[DFT-PBE] In2AlGaSb4 [R3m, No. 160], 2:2 superlattice: calculated bandgap = 0.00 eV
[PBE+D3(BJ)] InSe (indium monoselenide), ultrathin sheet: calculated bandgap = 1.62 eV
[DFT-PBE] ScInAlN3 [I4mm]: calculated bandgap = 0.86 eV
[DFT-PBEsol] ordered Al0.5Ga0.5Sb [C222, No. 21]: calculated bandgap = 0.00 eV
[HSE03] AlInGa2As4 [P-4m2, No. 115], 1:1 superlattice: calculated bandgap = 1.14 eV
[hybrid DFT (HSE06)] NiClBr, ultrathin sheet: calculated bandgap = 3.45 eV
[DFT (LDA)] Ni4GaGeAl2 [P4/mmm, No. 123], 2:2 superlattice: calculated bandgap = 0.00 eV
[r²SCAN+rVV10] WS2 (tungsten disulfide), ultrathin sheet, bilayer, parallel stacking, S over S: calculated bandgap = 1.75 eV
[vdW-DF-cx] fcc titanium: calculated bandgap = 0.00 eV [observed: Ti (hexagonal): band gap 0 eV (a metal, no gap)]
[GW (G0W0@PBE)] hexagonal gallium nitride: calculated bandgap = 2.62 eV [observed: band gap 3.34 eV]
[DFT-PBEsol] Ta3Nb3C2N4 [Pmm2], 2 + 2 superlattice: calculated bandgap = 0.00 eV
[rev-vdW-DF2] TiSe2 (titanium diselenide), ultrathin sheet, bilayer, 0° twist, Se atop Ti: calculated bandgap = 0.00 eV
[hybrid DFT (HSE06)] Bi2Te2Se, ultrathin sheet, bilayer, 0° twist, Te atop Se: calculated bandgap = 0.80 eV
[HSE06@PBE] ordered GaSe0.5S0.5, ultrathin sheet, bilayer, 180° twist, S above a hollow site: calculated bandgap = 2.47 eV
[HSE06@PBE] Rb2Li2SeS [Pmm2], 3 + 3 superlattice: calculated bandgap = 3.45 eV
[PBE+D3(BJ)] GaSe (gallium selenide), ultrathin sheet, bilayer, one layer rotated by 180°, Se directly above Ga: calculated bandgap = 1.53 eV
[PBE+D3] ordered In0.5Ga0.5S, ultrathin sheet, bilayer, one layer rotated by 180°, S directly above Ga: calculated bandgap = 1.38 eV
[r²SCAN+rVV10] WMoSe2S2 [P3m1], 4 + 4 superlattice: calculated bandgap = 0.58 eV [observed: WMoSe2S2 (alloy, P63/mmc): optical gap 1.74 eV (nanostructure, UV-Vis absorbance)]
[DFT-PBEsol] rocksalt calcium telluride: calculated bandgap = 1.37 eV [observed: optical gap 4.1 eV]
[PBE+D3(BJ)] In2SbAs [P3m1], 1 + 1 superlattice: calculated bandgap = 0.00 eV [observed: InAs0.50Sb0.50 (alloy, zinc blende, F-43m): band gap 0.11 eV (film, 5 K, magneto-infrared transmission)]
[DFT-PBE] BaSrPt2AsP [P-3m1, No. 164], 2:2 superlattice: calculated bandgap = 0.00 eV
[r²SCAN+D3(BJ)] In2Al2SbAs2P [Pmm2], 3 + 3 superlattice: calculated bandgap = 0.66 eV
[RPBE] CdHgZn2Se2Te2 [Pm, No. 6], 1:1 superlattice: calculated bandgap = 0.34 eV
[DFT (r2SCAN)] Al2Ga2N2PAs [Pm, No. 6], 1:1 superlattice: calculated bandgap = 0.00 eV